Calculated properties

[DFT-r2SCAN] Na2HfMn2As2O2 (I4/mmm): volume = 16.3 Å³ per atom
[DFT-r2SCAN] Zn2Mn3Cr4SbSe3S5 (P31m): volume = 18.2 Å³ per atom
[DFT-r2SCAN] Ti2Ge (I4/mcm): volume = 16.1 Å³ per atom
[DFT-r2SCAN] Hf9HgSn2 (P6_3/mmc): volume = 21.4 Å³ per atom
[DFT-r2SCAN] sodium lanthanum oxide (I4_1/amd): volume = 16.4 Å³ per atom
[DFT-r2SCAN] Zr4Zn2O (C2/m): volume = 17.5 Å³ per atom
[DFT-PBEsol] Zr3Ti3BeGe2 (P-62m): volume = 17.2 Å³ per atom
[DFT-r2SCAN] YHf2Ga9 (P4/mmm): volume = 17.5 Å³ per atom
[DFT-r2SCAN] Rh2HfIn (Fm-3m): volume = 16.7 Å³ per atom
[DFT-r2SCAN] Ti2GaN (P6_3/mmc): volume = 12.9 Å³ per atom
[DFT-r2SCAN] tungsten pentoxide (C2/c): volume = 11.7 Å³ per atom
[DFT-r2SCAN] olivine-type cadmium orthogermanate (Pnma): volume = 13.8 Å³ per atom [observed: volume 13.54 Å³/atom (diffraction)]
[DFT-PBEsol] Cu2Mg7S8 (P-3m1): volume = 16.8 Å³ per atom
[DFT-r2SCAN] Sr3Cu2Sc2O5S2 (I4/mmm): volume = 15.3 Å³ per atom [observed: volume 15.42 Å³/atom (diffraction)]
[DFT-r2SCAN] Sr2InSbO6 (P21/c): volume = 13.4 Å³ per atom
[r2SCAN+rVV10] ordered HgIn0.25Ga1.75O4 (Pmc2_1): volume = 12.0 Å³ per atom
[DFT-r2SCAN] TiIr5Si (P4/mmm): volume = 14.5 Å³ per atom
[DFT-r2SCAN] Ti3In (I4/mmm): volume = 18.2 Å³ per atom
[r2SCAN+rVV10] TeO3 (Pnma): volume = 11.6 Å³ per atom [observed: TeO3 (R-3c): volume 11.35 Å³/atom (diffraction)]
[DFT-r2SCAN] MgNb4N3 (R-3m): volume = 12.8 Å³ per atom
[DFT-r2SCAN] half-Heusler TiFeSb: volume = 18.0 Å³ per atom
[DFT-r2SCAN] ordered CaHf0.5Zr0.5O3 (P4_2/n): volume = 13.0 Å³ per atom
[DFT-r2SCAN] Fe4Co3B2 (P4/mmm): volume = 9.9 Å³ per atom
[DFT-r2SCAN] ordered CaSn0.75Ge0.25 (Pmm2): volume = 28.9 Å³ per atom
[DFT-r2SCAN] WC-type TaC (P-6m2): volume = 11.6 Å³ per atom [observed: TaC (Fm-3m): volume 11.04 Å³/atom (diffraction)]
[DFT-r2SCAN] ordered Ir2ZnGa0.5Al0.5 (P4/mmm): volume = 13.5 Å³ per atom
[DFT-r2SCAN] Zn2Mn3Cr3VSbS8 (P31m): volume = 17.3 Å³ per atom
[r2SCAN+rVV10] TlGaO3 (P63/mmc): volume = 12.2 Å³ per atom
[DFT-r2SCAN] TaW3 (Fm-3m): volume = 16.3 Å³ per atom
[DFT-r2SCAN] Zr3Ru (P4/mmm): volume = 20.1 Å³ per atom
[DFT-r2SCAN] Hf3Ga (Pm-3m): volume = 19.8 Å³ per atom
[DFT-r2SCAN] ZrTaSi (Fmmm): volume = 17.4 Å³ per atom